Calculated properties

- SiSn (space group I-4m2), at 3 GPa: DFT-PBE computed band-gap energy 0.0 eV
- YSc4In3N8 (space group Pm), (001) biaxial strain, ε_∥ = +2%, ε_⊥ = 0: revPBE computed band-gap energy 1.2 eV
- Hf2MoCN2 (space group P3m1), (0001)-plane biaxial strain: -0.5%: DFT-PBEsol computed band-gap energy 0.0 eV
- CsRbOs4O12 (space group I-4m2), -3% biaxial strain in the (001) plane, other dimensions held: DFT-PBEsol computed band-gap energy 0.0 eV
- GaAl3B2N6 (space group P3m1): DFT-PBEsol computed band-gap energy 3.4 eV
- Co4NiSi10 (space group R-3m), (10-10) biaxial strain, ε_∥ = -4.5%, ε_⊥ = 0: DFT-PBE computed band-gap energy 0.0 eV
- Sc2O3 (space group P6/mmm): DFT (LDA) computed band-gap energy 1.2 eV; vs measured: Sc2O3 (cubic, Ia-3): band gap 6.0 eV
- rock-salt hafnium(III) nitride (space group Fm-3m), (001)-plane biaxial strain: +1.2%: TPSS computed band-gap energy 0.0 eV; vs measured: unstrained HfN (Fm-3m): band gap 0 eV (a metal, no gap)
- HfZr3O8 (space group Pmm2), (001) biaxial strain, ε_∥ = +3%, ε_⊥ = 0: vdW-DF-cx computed band-gap energy 3.5 eV
- 2H-tungsten(IV) selenide, (0001)-plane biaxial strain: -1.6%: HSE06@PBE computed band-gap energy 1.3 eV; vs measured: unstrained WSe2 (2H, P63/mmc): band gap 1.2 eV
- Ca4SbNbS8 (space group C2/m): revPBE computed band-gap energy 0.0 eV
- Pb2OS (space group P-4m2): LDA (VWN) (remark: doubtful: the gap is so narrow that the bands may be crossed or inverted) computed band-gap energy 0.1 eV
- magnesium chromate(VI) (space group Cmcm), ε_[001] = +1%, uniaxial: DFT-PBEsol computed band-gap energy 2.3 eV
- GaAl3Sb4 (space group P-4m2): DFT (LDA) computed band-gap energy 0.8 eV
- V3Pb (space group Pm-3n), using the V3Ge cell parameters: DFT-PBE computed band-gap energy 0.0 eV; vs measured: unstrained V3Pb (A15, Pm-3n): band gap 0 eV (a metal, no gap)
- KRbSn2O3 (space group R-3m): vdW-DF-C09 computed band-gap energy 1.1 eV
- bridgmanite (MgSiO3) (space group Pnma): HSE06@PBE computed band-gap energy 7.8 eV; vs measured: MgSiO3 (enstatite, Pbca): band gap 8.8 eV (300 K, normal-incidence specular reflectance)
- Cs2MgH2F2 (space group I4/mmm), +1.5% uniaxial strain along [001]: HSE06@PBE computed band-gap energy 4.9 eV
- ScVAs2Br2 (space group Pm), +0.5% uniaxial strain along [010]: GW (G0W0@PBE) computed band-gap energy 1.0 eV
- InGa2N3 (space group P3m1): PBE0@PBE computed band-gap energy 2.3 eV
- Mn3Co3AsP2 (space group P-62m), +4.5% shear strain between [1-100] and [11-20]: PW91 computed band-gap energy 0.0 eV
- Li3SiC2 (space group Imm2): DFT-PBEsol computed band-gap energy 1.1 eV
- CsRbAl2BrCl5 (space group Imm2): HSE06@PBE computed band-gap energy 2.3 eV
- Al8As7Sb (space group Pm), (001)-plane biaxial strain: +2%: HSE06@PBE computed band-gap energy 1.9 eV